crystal	space group	case	theory	remark	volume [Å³/atom]	observed
orthorhombic Co1 Fe3 Ni2 Pt2	#47	-	MACE-MPA-0 (machine-learned potential)	-	12.7	-
monoclinic Bi1 In1 S2	#12	at 1.5 GPa	SevenNet-0 (machine-learned potential)	-	26.1	-
trigonal ordered Sr0.25Ca0.75Cu	#156	-	PET-OMat-S (machine-learned potential)	-	27.7	-
PrScSb	I4/mmm	-	PET-OMat-S (machine-learned potential)	-	28.0	-
Sr2NiWO6	I4/m	+2% uniaxial strain along [001]	r²SCAN	-	12.4	unstrained Sr2NiWO6 (I4/m): volume 12.22 Å³/atom (diffraction)
rhombohedral Au3 Pt2	#166	-	r²SCAN	-	16.6	-
orthorhombic Hf1 Re1 Se4	#65	-	r²SCAN	-	23.6	-
ZrCu2Ga	P63/mmc	-	r²SCAN	-	15.1	-
orthorhombic As1 Ni1 O3	#62	-	GGA-PBEsol	not the ground state; doubtful	9.9	-
Ir3Fe3Cu2	Cmmm	-	PET-OMat-S (machine-learned potential)	-	12.9	-
Cr3Si-type Mo3Si	-	-	WC	-	14.5	volume 14.64 Å³/atom (diffraction)
tetragonal Co1 Ir3	#139	-	MACE-MPA-0 (machine-learned potential)	-	13.7	-